Computed values

Q: What does r²SCAN+SOC give for Ca2IrO6Ru (C2/m, No. 12)?
A: The net magnetic moment is 0.22 μB per atom.

Q: What does GGA-PBEsol give for CePt2Zn3 (P6/mmm, No. 191) ((0001) in-plane biaxial strain of -3%, no out-of-plane cell relaxation) (remark: doubtful)?
A: The net magnetic moment is 0.00 μB per atom.

Task: estimate the r²SCAN result for Co3MnW (Cc, No. 9) (cell parameters taken from TaWCo3).
Answer: net magnetic moment 1.37 μB per atom

Q: What does LDA give for Cl6CsMnV (P312, No. 149)?
A: The net magnetic moment is 0.78 μB per atom.

Q: What does AM05 give for CdNi2 (Pnma, No. 62)?
A: The net magnetic moment is 0.06 μB per atom.

Task: estimate the GGA-PBEsol result for WNiCoCu (F-43m) (on the lattice of WRhCoCu) (remark: doubtful).
Answer: net magnetic moment 0.32 μB per atom

Task: estimate the HSE result for F6GaKNi (P312, No. 149) (spin spiral, turn angle 120°).
Answer: net magnetic moment 0.00 μB per atom

Q: What does r²SCAN give for FeH3Na (P63/mmc, No. 194) (moments alternating up-down-up-down)?
A: The net magnetic moment is 0.00 μB per atom.

Task: estimate the rev-vdW-DF2 result for PtSe2Te2V (P3m1, No. 156).
Answer: net magnetic moment 0.23 μB per atom

Task: estimate the GGA-PBEsol result for CoCu2 (P21/m, No. 11) (remark: not the ground state).
Answer: net magnetic moment 0.00 μB per atom

Task: estimate the vdW-DF-cx result for Fe7Si2O12 (C2/c).
Answer: net magnetic moment 1.19 μB per atom

Task: estimate the r²SCAN result for Fe13Ni (Amm2, No. 38) ((100) biaxial strain, ε = -0.75%) (remark: doubtful: it relaxed to a cell whose proportions differ from the given one's by over 8%).
Answer: net magnetic moment 2.64 μB per atom

Task: estimate the r²SCAN+rVV10 result for F6Li2MoNa (R-3, No. 148).
Answer: net magnetic moment 0.30 μB per atom

Q: What does BEEF-vdW give for Ge4HfMn3Nb (Fmm2, No. 42)?
A: The net magnetic moment is 0.58 μB per atom.

Task: estimate the GGA-PBEsol result for Mg2Mn2S3Te (Cm, No. 8) (spin spiral, turn angle 120°).
Answer: net magnetic moment 0.00 μB per atom

Q: What does r²SCAN+D3(BJ) give for C36H22Br3N10 (P-1, No. 2)?
A: The net magnetic moment is 0.01 μB per atom.

Q: What does HSE12 give for CaIrLa2O6 (R-3, No. 148) (cell parameters taken from CaLa2CoO6)?
A: The net magnetic moment is 0.10 μB per atom.

Q: What does GGA-PBEsol give for CrPd5Cu2 (I4/mmm) (remark: not the ground state)?
A: The net magnetic moment is 0.33 μB per atom.

Task: estimate the GGA-PBEsol result for Co2FeMnNi4 (Pmm2, No. 25).
Answer: net magnetic moment 1.36 μB per atom

Q: What does HSE give for ZnMnF6 (P312)?
A: The net magnetic moment is 0.38 μB per atom.
As measured, ZnMnF6 (LiSbF6 type, R-3) has a saturation moment per atom of 0.359 μB (4.2 K, magnetization vs 1/H).

Q: What does PBEsol+SOC give for Ni7Ti (P-6m2, No. 187)?
A: The net magnetic moment is 0.14 μB per atom.

Q: What does rVV10 give for AsFePd (P4/nmm, No. 129)?
A: The net magnetic moment is 0.34 μB per atom.

Q: What does PBEsol+SOC give for Ag2Bi2CuFeO8 (P-4, No. 81)?
A: The net magnetic moment is 0.23 μB per atom.

Task: estimate the LDA result for cesium tetrabromomanganate(II) (I4/mmm, No. 139) (cell parameters taken from Cs2MnCl4).
Answer: net magnetic moment 0.69 μB per atom

Q: What does r²SCAN give for barium cobalt niobate (P-3m1, No. 164) ([0001], [11-20] shear strain component = +4.5%)?
A: The net magnetic moment is 0.20 μB per atom.
As measured, unstrained Ba3CoNb2O9 (P-3m1) has a saturation moment per atom of 0.14 μB (powder, in a saturating field, 0.64 K, high-field VSM).

Q: What does BLYP give for B2GaMn2 (Cmmm, No. 65)?
A: The net magnetic moment is 0.14 μB per atom.

Q: What does GGA-PBEsol give for InZnVF6 (P312) (spins alternating (0001) planes)?
A: The net magnetic moment is 0.00 μB per atom.

Task: estimate the WC result for NiRu (Pm-3m, No. 221) (cell parameters taken from NiFe).
Answer: net magnetic moment 0.00 μB per atom

Task: estimate the optPBE-vdW result for ZnRuPd6 (P4/mmm).
Answer: net magnetic moment 0.35 μB per atom

Q: What does mBEEF give for Ga4Mn3 (Immm, No. 71)?
A: The net magnetic moment is 1.35 μB per atom.

Q: What does AM05 give for HfIrO6Sr2 (C2/m, No. 12)?
A: The net magnetic moment is 0.05 μB per atom.

Task: estimate the EV93 result for cubic perovskite thallium manganese chloride.
Answer: net magnetic moment 0.00 μB per atom